Computed values

With r2SCAN+rVV10, we obtain for CdI2-type MgI₂ (+1.6% biaxial strain in the (0001) plane, other dimensions held) a total energy per atom referenced to zero strain of 3.321 meV atom⁻¹ and an average in-plane normal stress (+ tensile, − compressive) of 0.971 GPa.
With DFT-PBEsol, we obtain for cubic NaCsGeBr₆ (No. 216) (remark: without LO-TO splitting) a highest optical phonon frequency at Γ of 217 cm⁻¹.
Calculations on a two-dimensional crystal of Nb₂S₃Se with DFT-PBEsol yield a mean nearest-neighbor separation of 2.477 angstrom, an out-of-plane distance between the outermost atoms of 3.277 angstrom, an a-axis length of 3.332 angstrom, a cell parameter along the b axis of 5.772 angstrom and an average distance from the Nb site to its 6 nearest neighbors of 2.492 angstrom.
With PET-OMAD-S (machine-learned potential), we obtain for tetragonal Sr₂ScNbO₆ (No. 123) a compression modulus of 153 GPa.
Calculations on 3R-WS₂ (No. 160) (-2.25% biaxial strain in the (0001) plane) with r2SCAN+D3(BJ) yield a CBM effective mass of 0.49 m₀.
With PET-OMAD-S (machine-learned potential), we obtain for Mg4SnGeSi2N8 (P1) (+1.5% uniaxial strain along [100]) a total energy per atom referenced to zero strain of 1.660 meV atom⁻¹ and a longitudinal stress in uniaxial tension (+) or compression (−) of 3.107 GPa.
Calculations on cubic Mo₆Co₆B (No. 227) with DFT-PBE yield a net spin moment of 0.10 μ_B/atom.
With SevenNet-l3i5 (machine-learned potential), we obtain for tetragonal Cu₈Sb₃As (No. 99) a compression modulus of 90 GPa.
With PET-OMat-S (machine-learned potential), we obtain for orthorhombic MnFeNi₂ (No. 47) (remark: doubtful: it relaxed to a cell whose proportions differ from the given one's by over 8%) an E_form of -0.03 eV/atom.
With PET-MAD-S 1.6 (machine-learned potential), we obtain for monoclinic WVGeSi₃ (No. 8) (remark: without LO-TO splitting) a highest optical phonon frequency at Γ of 415 cm⁻¹.
Calculations on monoclinic Na₃PS₂Se₂ (No. 9) (Cc order) with MACE-MPA-0 (machine-learned potential) yield a compression modulus of 21 GPa.
Calculations on rhombohedral Al₂PAs (No. 160) (at 4 GPa) with DFT (LDA) yield a calculated minimum vertical band gap of 2.105 eV.
Calculations on a two-dimensional crystal of WSSe (+0.8% biaxial strain in its plane) with DFT-PBEsol (remark: without LO-TO splitting) yield a highest optical phonon frequency at Γ of 415 cm⁻¹.
In the lab, LiAg2Ge (Fm-3m) shows a volume of 15.82 Å³/atom (diffraction). With MACE-MPA-0 (machine-learned potential), we obtain for LiAg2Ge (Fm-3m) an average volume per atom of 16.5 A^3/atom.
With optB88-vdW, we obtain for Ba3SrO4 (Pm-3m) (+1.5% uniaxial strain along [001]) a CBM effective mass of 0.49 m₀.
Calculations on rhombohedral FePt₂Ni₄ (No. 166) (-2.4% biaxial strain in the (0001) plane, other dimensions held) with DFT-PBE yield a mean nearest-neighbor separation of 2.509 angstrom, a minimum distance from Pt to its nearest neighbors of 2.590 angstrom and a longest center-to-vertex distance in the Pt coordination polyhedron of 2.668 angstrom.
Calculations on cubic Mg₄ReGa (No. 216) with DFT-PBE yield an average volume per atom of 18.8 A^3/atom.
Calculations on Ca2TiSnO6 (P4/mmm) with rigid-ion Morse (force field) (remark: without LO-TO splitting) yield a highest optical phonon frequency at Γ of 861 cm⁻¹.
With DFT-r2SCAN, we obtain for PdAuAg6 (P4/mmm) (-1.6% biaxial strain in the (001) plane) a density of states within about 0.2 eV of the Fermi energy of 0.205 states/eV per atom, a total energy per atom referenced to zero strain of 2.741 meV atom⁻¹ and an average in-plane normal stress (+ tensile, − compressive) of -1.845 GPa.
Calculations on monoclinic LuNbO₄ (No. 4) with DFT-PBEsol (remark: doubtful) yield a harmonic mean of the directional hole effective masses of 2.138 m₀.
With revTPSS, we obtain for tetragonal ZrAl (No. 123) (+1.6% uniaxial strain along [001]) an average volume per atom of 19.0 A^3/atom.
With rev-vdW-DF2, we obtain for Se5S (P1) (-2% uniaxial strain along [001]) (remark: doubtful) a harmonic mean of the directional hole effective masses of 0.269 m₀.
Calculations on SrPbBr4 (P4/nmm) with HSE06@PBE yield a calculated energy gap of 3.53 eV.
As measured, unstrained In2O3 (Ia-3) has an electronic permittivity of 4.5 and a refractive index of 2.093 (at 589.3 nm, minimum-deviation prism). Calculations on corundum-type In2O3 (R-3c) (+1.2% biaxial strain in the (0001) plane) with DFT-PBE (remark: doubtful) yield a mean electronic dielectric constant ε∞ of 5.524 and a long-wavelength index of refraction (isotropic average) of 2.350.
In the lab, TiN (Fm-3m) shows a volume of 9.51 Å³/atom (diffraction). Calculations on delta-TiN with DFT-PBEsol yield an average volume per atom of 9.3 A^3/atom.
Calculations on 1T-PtSe₂ (No. 164) with vdW-DF-C09 (remark: doubtful) yield a density of states within about 0.2 eV of the Fermi energy of 0.231 states/eV per atom and a Fermi velocity averaged over the Fermi surface of 3.937 10⁵ m/s.
Calculations on orthorhombic LaHfNO₂ (No. 51) with DFT-r2SCAN yield a longest center-to-vertex distance in the O coordination polyhedron of 2.150 angstrom.
With MACE-MPA-0 (machine-learned potential), we obtain for TiTaGe2 (Pmm2) (remark: without LO-TO splitting) a highest optical phonon frequency at Γ of 231 cm⁻¹.
Measurements on GaS (P63/mmc) find a smallest direct gap of 3.1 eV (hexagonal layered). Calculations on beta-GaS with optB86b-vdW yield a calculated minimum vertical band gap of 1.607 eV.
With DFT (LDA), we obtain for hexagonal SrIn₂ (No. 191) (remark: doubtful: it relaxed to a cell whose proportions differ from the given one's by over 8%) an average volume per atom of 27.9 A^3/atom.
In the lab, unstrained TiAu (orthorhombic Pmma) shows an ordered moment of 0.15 μB (for Ti, neutron diffraction). With AM05, we obtain for cubic TiAu (No. 221) (on the lattice of TiPd) a density of states within about 0.2 eV of the Fermi energy of 1.544 states/eV per atom, a Fermi velocity averaged over the Fermi surface of 3.031 10⁵ m/s, a spin polarisation near the Fermi level of 3.87 % and a maximum spin magnetic moment on a single atom of 0.085 μB.
With WC, we obtain for rhombohedral ScGaN₂ (No. 166) a CBM effective mass of 0.49 m₀.